Calculated properties

Task: estimate the DFT-HSE06 result for cubic perovskite cesium cadmium fluoride (-2.4% biaxial strain in the (001) plane).
Answer: calculated E_gap 5.38 eV

Q: What does DFT-PBE give for γ-Ta₂Ba₄O₉ [P6₃/m]?
A: The calculated E_gap is 4.22 eV.

Task: estimate the DFT-HSE06 result for CuAu-ordered Ga₀.₅Al₀.₅N [P4̄m2] (+3% biaxial strain in the (110) plane, other dimensions held).
Answer: calculated E_gap 3.61 eV

Q: What does HSE06@PBE give for rhombohedral PtMgSr₃O₆ [R3̄c] (+1.6% uniaxial strain along [1-100], other dimensions held)?
A: The calculated E_gap is 4.55 eV.

Q: What does DFT-r2SCAN give for tetragonal Ti₂SrSnO₆ [P4mm]?
A: The calculated E_gap is 1.39 eV.

Q: What does PW91 give for a freestanding sheet of indium monosulfide (-1% biaxial strain in its plane)?
A: The calculated E_gap is 2.06 eV.

Task: estimate the HSE06@PBE result for monoclinic Al₂SiO₅ [C2/c].
Answer: calculated E_gap 7.94 eV
Experimentally, Al2SiO5 (Pnma) has a band gap of 9.1 eV (single crystal, XPS valence edge plus core-level electron energy loss onset).

Q: What does DFT-PBE give for rhombohedral Al₃B₂P₂As₃ [R3m] (-3% biaxial strain in the (11-20) plane)?
A: The calculated E_gap is 0.25 eV.

Q: What does DFT-HSE06 give for SrZrO3 [Pm-3m] (on the lattice of SrRuO3)?
A: The calculated E_gap is 5.18 eV.

Task: estimate the DFT-PBEsol result for a freestanding sheet of ordered HfSe₁.₅Te₀.₅ (+1.6% biaxial strain in its plane) (remark: doubtful: the gap is so narrow that the bands may be crossed or inverted).
Answer: calculated E_gap 0.02 eV

Q: What does DFT-HSE06 give for trigonal NbZrHfN₃ [P3̄m1]?
A: The calculated E_gap is 0.00 eV.

Q: What does DFT-HSE06 give for monoclinic scandium disilicate [P2₁/m]?
A: The calculated E_gap is 6.57 eV.